First-principles data

When a neutral P-on-Sb antisite in InGa3P2Sb2 (P-4m2) (32-atom cell) is calculated with TM, the calculated maximum gap around the Fermi energy is 0.206 eV and the calculated highest occupied to lowest unoccupied eigenvalue gap is 0.206 eV. We ran DFT-HSE06 on the Pb_Tl defect (6-fold site) in orthorhombic Nb2Tl5S4Cl9 (Immm, #71) (1-in-10 replacement) and found that its calculated maximum gap around the Fermi energy is 2.373 eV and its calculated highest occupied to lowest unoccupied eigenvalue gap is 0.000 eV. We ran r²SCAN+rVV10 on the As_S defect (site 3 of 3) in hexagonal La3NiAlS7 (P6_3, #173) (1-in-28 replacement) (remark: not the ground state) and found that its calculated maximum gap around the Fermi energy is 0.672 eV and its calculated highest occupied to lowest unoccupied eigenvalue gap is 0.672 eV. When the neutral O_i defect in monoclinic Si (C2/m, #12) (54-atom simulation cell) is calculated with DFT-HSE06, the calculated maximum gap around the Fermi energy is 1.180 eV and the calculated highest occupied to lowest unoccupied eigenvalue gap is 1.180 eV. In the lab, undoped Si (phase not stated) shows a band gap of 1.17 eV (indirect, X valley). We ran DFT-HSE06 on the neutral V_Te defect in monoclinic K2ZnTe2 (C2/c, #15) (30-atom simulation cell) and found that its calculated maximum gap around the Fermi energy is 2.084 eV and its calculated highest occupied to lowest unoccupied eigenvalue gap is 2.084 eV. In the lab, undoped K2ZnTe2 (Ibam) shows a band gap of 3.0 eV (powder, optical). We ran r²SCAN+rVV10 on Te substituting for Br (site 3 of 5) in Li4CuBr5 (R3m) (1 in 15) and found that its calculated maximum gap around the Fermi energy is 2.533 eV and its calculated highest occupied to lowest unoccupied eigenvalue gap is 0.000 eV. When orthorhombic Ca2MgSbBi (Cmc2_1, #36) is calculated with HISS, the calculated maximum gap around the Fermi energy is 1.041 eV and the calculated highest occupied to lowest unoccupied eigenvalue gap is 1.041 eV. When monoclinic CuTaO3 (C2/m, #12) is calculated with DFT-HSE06, the calculated maximum gap around the Fermi energy is 2.977 eV and the calculated highest occupied to lowest unoccupied eigenvalue gap is 2.977 eV. Experimentally, CuTaO3 (R-3c) has a band gap of 2.23 eV (powder, diffuse reflectance). We ran DFT-HSE06 on As substituting for P (site 2 of 3) in SrP2 (P21/c) (1 in 24) and found that its calculated maximum gap around the Fermi energy is 1.418 eV and its calculated highest occupied to lowest unoccupied eigenvalue gap is 1.418 eV. In the lab, undoped SrP2 (P21/c) shows a band gap of 1.3 eV (UV-vis spectroscopy). When GeBi4Te7 (P-3m1) is calculated with mTASK, the calculated maximum gap around the Fermi energy is 1.021 eV and the calculated highest occupied to lowest unoccupied eigenvalue gap is 1.021 eV. Experimentally, GeBi4Te7 (P-3m1) has a band gap of 0.21 eV (electrical resistivity). We ran DFT-HSE06 on the As_Al defect in monoclinic WAlO4 (C2/m, #12) (1-in-8 replacement) (remark: doubtful: the cell isn't fully relaxed) and found that its calculated maximum gap around the Fermi energy is 1.529 eV and its calculated highest occupied to lowest unoccupied eigenvalue gap is 1.529 eV. We ran B3LYP on the Hg_Mg defect in wurtzite MgTe (P6_3mc, #186) (1-in-18 replacement) and found that its calculated maximum gap around the Fermi energy is 3.228 eV and its calculated highest occupied to lowest unoccupied eigenvalue gap is 3.228 eV. Measurements on undoped MgTe (β, wurtzite, P63mc) find a band gap of 3.49 eV (direct). When a neutral W vacancy in WCl4 (C2/m) (40-atom cell) is calculated with DFT-HSE06 (remark: doubtful), the calculated maximum gap around the Fermi energy is 0.432 eV and the calculated highest occupied to lowest unoccupied eigenvalue gap is 0.432 eV. When the neutral Ge_i defect in monoclinic Ge7Si (Pm, #6) (64-atom simulation cell) is calculated with DFT-HSE06 (remark: doubtful: the moment doesn't fit the electron count, so bands are partly filled on this k-mesh), the calculated maximum gap around the Fermi energy is 0.316 eV, the calculated highest occupied to lowest unoccupied eigenvalue gap is 0.000 eV, the total spin magnetic moment of the cell is 0.752 μB and the largest local spin magnetic moment μ_spin is 0.151 μB. We ran RS-DDH on the P_Bi defect in tetragonal Sr2Ca2SbBiO (I4mm, #107) (1-in-5 replacement) and found that its calculated maximum gap around the Fermi energy is 1.475 eV and its calculated highest occupied to lowest unoccupied eigenvalue gap is 1.475 eV. When the Al_Zn defect (site 1 of 4) in monoclinic Cd4Zn4S7Te (Pm, #6) (1-in-8 replacement) is calculated with DFT-HSE06, the calculated maximum gap around the Fermi energy is 1.151 eV and the calculated highest occupied to lowest unoccupied eigenvalue gap is 0.000 eV. When the neutral Se_S defect in orthorhombic Ga2SSe2 (Imm2, #44) (45-atom simulation cell) is calculated with DFT-r2SCAN, the calculated maximum gap around the Fermi energy is 1.688 eV and the calculated highest occupied to lowest unoccupied eigenvalue gap is 1.688 eV. When the Se_S defect in orthorhombic AgCuS (Cmcm, #63) (1-in-8 replacement) is calculated with DFT-HSE06, the calculated maximum gap around the Fermi energy is 1.066 eV and the calculated highest occupied to lowest unoccupied eigenvalue gap is 1.066 eV. Measurements on undoped AgCuS (room-temperature orthorhombic (beta), Cmc21) find a band gap of 1.25 eV (powder, 300 K, diffuse reflectance). We ran r²SCANh on beta-MoSi2 (P6_222, #180) and found that its calculated maximum gap around the Fermi energy is 0.605 eV and its calculated highest occupied to lowest unoccupied eigenvalue gap is 0.605 eV. When Sr3VN3 (Cmcm) is calculated with HISS, the calculated maximum gap around the Fermi energy is 2.360 eV and the calculated highest occupied to lowest unoccupied eigenvalue gap is 2.360 eV. When the In_Ga defect (site 2 of 6) in trigonal Ga3P2As (P3m1, #156) (1-in-24 replacement) is calculated with DFT-r2SCAN, the calculated maximum gap around the Fermi energy is 1.300 eV and the calculated highest occupied to lowest unoccupied eigenvalue gap is 1.300 eV. We ran DFT-HSE06 on the Te_Sb defect (next to 4 Al) in orthorhombic GaAl3Sb4 (Amm2, #38) (1-in-16 replacement) and found that its calculated maximum gap around the Fermi energy is 1.131 eV and its calculated highest occupied to lowest unoccupied eigenvalue gap is 0.000 eV. When ZnGeO3 ilmenite is calculated with DFT-HSE06, the calculated maximum gap around the Fermi energy is 4.423 eV and the calculated highest occupied to lowest unoccupied eigenvalue gap is 4.423 eV. We ran DFT-HSE06 on a neutral Al-on-As antisite (site 1 of 3) in Ga4Al2P3As3 (Pm) (24-atom cell) and found that its calculated maximum gap around the Fermi energy is 0.348 eV and its calculated highest occupied to lowest unoccupied eigenvalue gap is 0.000 eV.